Calculated properties

When Y2C3 [I-43d] (-0.5% uniaxial strain along [111]) is calculated with DFT-PBEsol, the mean atomic volume is 13.5 Å³/atom.

As measured, unstrained BaZrO3 (Pm-3m) has a volume of 14.73 Å³/atom (diffraction). When cubic BaZrO3 [Pm-3m] (-0.5% uniaxial strain along [111]) is calculated with PET-OMat-S (machine-learned potential), the mean atomic volume is 15.2 Å³/atom.

We ran DFT-r2SCAN on Ba<sub>4</sub>InNbO<sub>8</sub> [C2/m, #12] (+3% isotropic strain within the (100) plane) and found that its mean atomic volume is 17.2 Å³/atom.

We ran rVV10 on SiSI<sub>2</sub> [C2/m, #12] (+1.5% strain applied along the [010] axis) and found that its mean atomic volume is 32.4 Å³/atom.

We ran PET-OMat-S+D3(BJ) (machine-learned potential) on Ba2ZrSnO6 [P4/mmm] and found that its mean atomic volume is 14.7 Å³/atom.

When InGa<sub>4</sub>P<sub>4</sub>Sb [R3m, #160] (+1% strain applied along the [0001] axis) is calculated with DFT (LDA), the mean atomic volume is 22.6 Å³/atom.

When LiSbCr<sub>4</sub>O<sub>8</sub> [Imm2, #44] is calculated with DFT-PBEsol, the mean atomic volume is 10.8 Å³/atom.

We ran DFT-PBE on InAlO<sub>3</sub> [P6<sub>3</sub>/mmc, #194] and found that its mean atomic volume is 11.2 Å³/atom.

We ran MACE-MPA-0+D3(BJ) (machine-learned potential) on Ga<sub>3</sub>ScO<sub>6</sub> [Cm, #8] and found that its mean atomic volume is 11.3 Å³/atom.

We ran DFT-PBE on In3BP2As2 [Cm] and found that its mean atomic volume is 23.5 Å³/atom.

In experiments on CaCd2Sb2 (P-3m1), the volume is 28.44 Å³/atom (diffraction). We ran DFT-PBEsol on CaCd<sub>2</sub>Sb<sub>2</sub> [P-3m1, #164] and found that its mean atomic volume is 27.9 Å³/atom.

When NaLaZr2O6 [Cmmm] is calculated with revPBE, the mean atomic volume is 14.2 Å³/atom.

When FeZrO<sub>3</sub> [R3c, #161] is calculated with PBE+U, the mean atomic volume is 12.1 Å³/atom.

When WSiC<sub>2</sub> [R3m, #160] is calculated with DFT-PBE, the mean atomic volume is 11.7 Å³/atom.

When MnPt<sub>5</sub>Ni<sub>6</sub> [P4/mmm, #123] (+1% isotropic strain within the (001) plane) is calculated with DFT-PBEsol, the mean atomic volume is 12.7 Å³/atom.

Experimentally, unstrained K2PtBr6 (Fm-3m) has a volume of 30.80 Å³/atom (diffraction). We ran DFT (LDA) on vacancy-ordered double perovskite K2PtBr6 [Fm-3m] (+1.5% biaxial strain in the (001) plane) and found that its mean atomic volume is 28.0 Å³/atom.